Simulation summary

Within DFT-PBEsol, AgCu2PS4 in Pmn2_1 (+0.8% biaxial strain in the (001) plane) is found to have an average volume per atom of 18.1 A^3/atom.

Within DFT-PBEsol, Ta2Nb4Mo3W3 in Cm is found to have a vL (polycrystal) of 5.194 km/s, a vt (polycrystal) of 2.518 km/s and a Debye temperature derived from elastic moduli of 331.8 K.

Zr2Sn in I4/mmm (on the lattice of Ta2Sn) was studied in mBEEF, where its DOS near EF (about ±0.2 eV) equals 0.684 states/eV per atom and its avg. Fermi velocity vF equals 3.673 10⁵ m/s.

Within DFT-HSE06, ScRhCuSi2 in I-4m2 is found to have a theoretical band gap Eg of 0.00 eV.

Y2CoGe in Amm2 was studied in DFT-PBEsol, where its bulk modulus B equals 86 GPa.

TaMoCo4 in F-43m (on the lattice of HfMoCo4) was studied in DFT-PBEsol, where its DOS near EF (about ±0.2 eV) equals 1.758 states/eV per atom, its DOS spin polarization near EF equals -8.60 %, its maximum local spin moment equals 0.316 Bohr magnetons, its intraband plasma frequency ωp (isotropic average) equals 3.310 eV and its direction-averaged ρλ equals 8.570 10⁻¹⁶ Ω m².

YAuOS in Cmme was studied in evGW0@PBEsol, where its theoretical minimum direct band gap equals 0.843 eV.

Al2PAs in R3m (+0.75% biaxial strain in the (0001) plane) was studied in PBEsol on HSE06 bands+SOC, where its directionally averaged electron mobility at 300 K equals 456.1 cm²/(V s), its average electron mobility in the strained plane at 300 K equals 474.5 cm²/(V s) and its electron mobility μ⊥ (perpendicular to the strained plane, T = 300 K) equals 419.3 cm²/(V s).

Within DFT-HSE06, AgAuCuVTe4 in P222 is found to have a theoretical band gap Eg of 1.09 eV.

Within DFT (LDA), PbGaAlTe4 in P4/nbm is found to have a bulk modulus B of 35 GPa.

Within HSE03+SOC, TiZr5N6 in P4/mmm is found to have an average volume per atom of 11.5 A^3/atom.

Within DFT-r2SCAN, LiAlSe2O8 in C2/m is found to have an average volume per atom of 11.6 A^3/atom.

Within DFT-PBEsol, strontium disilicide in P6_3mc is found to have a ΔEf of -0.39 eV per atom. Experimentally, SrSi2 (I41/amd) has a formation enthalpy of -120.9 kJ/mol (298 K, Knudsen effusion mass spectrometry and weight loss).

CdGa2SiAs4 in I-42m was studied in LAK (remark: doubtful: it includes the strain energy of another functional's geometry), where its ΔEf equals -0.32 eV per atom.

Within HISS, Hf2NbSi in P4/mmm is found to have a theoretical band gap Eg of 0.00 eV.

Within DFT-PBEsol, CoNiSi2 in Pmc21 is found to have a ΔEf of -0.62 eV per atom.

Sc2NiSb in Amm2 was studied in r2SCAN-L, where its average volume per atom equals 20.1 A^3/atom.

Within DFT-r2SCAN, CsCa2TaO5 in Immm (on the lattice of RbCa2TaO5) is found to have a static k value of 20.4.

Zr3Si4C7 in R3m was studied in vdW-DF3-opt2, where its theoretical band gap Eg equals 0.73 eV.

SnTe in Pnma (at 2 GPa) was studied in r2SCAN+rVV10 (remark: without LO-TO splitting), where its highest Γ-point phonon frequency equals 148 cm-1.

YAl2Ga2N5 in R3m was studied in DFT-r2SCAN, where its mass per unit volume equals 4.800 g/cc, its average nearest-neighbor distance equals 1.945 Å, its cell parameter a equals 3.231 Å, its lattice parameter c equals 40.44 Å and its average distance from the Y site to its 4 nearest neighbors equals 2.180 Å.

NbSi4C2Ge3 in Imm2 was studied in MACE-MPA-0 (machine-learned potential), where its Hill shear modulus equals 29.27 GPa, its Hill Young's modulus EH equals 79.23 GPa, its isotropic Poisson ratio (VRH) equals 0.354, its vL (polycrystal) equals 5.345 km/s, its vt (polycrystal) equals 2.544 km/s and its Debye temperature derived from elastic moduli equals 335.2 K.

Within DFT-r2SCAN, LiAgAl2Te3Se in Cm is found to have an average volume per atom of 28.4 A^3/atom.

ZrTiNbN3 in P3m1 was studied in DFT-HSE06, where its theoretical band gap Eg equals 0.00 eV.

PbWO3 in Pm-3m was studied in PET-MAD-S 1.6 (machine-learned potential), where its vL (polycrystal) equals 4.985 km/s, its vt (polycrystal) equals 2.260 km/s and its Debye temperature derived from elastic moduli equals 324.2 K.

Within PET-MAD-S 1.6 (machine-learned potential), MgTi3C in Pm-3m is found to have a Hill shear modulus of 90.65 GPa, a Hill Young's modulus EH of 228.3 GPa, an elastic stiffness c11 of 287.2 GPa, an elastic stiffness c12 of 93.29 GPa, an elastic stiffness c44 of 86.68 GPa and an isotropic Poisson ratio (VRH) of 0.259.

zincblende lead(II) telluride in F-43m was studied in DFT-PBEsol, where its average volume per atom equals 46.8 A^3/atom. Measurements on PbTe (Fm-3m) find a volume of 29.18 Å³/atom (diffraction).

Within DFT-HSE06, ZrNbW2N2 in Amm2 is found to have an average volume per atom of 13.3 A^3/atom.

Within SG4, Sc2GaN3 in Immm (-1.2% biaxial strain in the (001) plane) is found to have an average volume per atom of 10.5 A^3/atom.

GaAl2P3 in I-4m2 (-1% biaxial strain in the (001) plane) was studied in SCAN, where its theoretical minimum direct band gap equals 2.199 eV.

Within DFT (LDA), B2 MgTl is found to have a ΔEf of -0.12 eV per atom. In the lab, MgTl (Pm-3m) shows a formation enthalpy of -12 kcal/mol (298 K).

Within DFT-PBEsol, Ba3SrN4Cl2 in P1 is found to have a bulk modulus B of 45 GPa.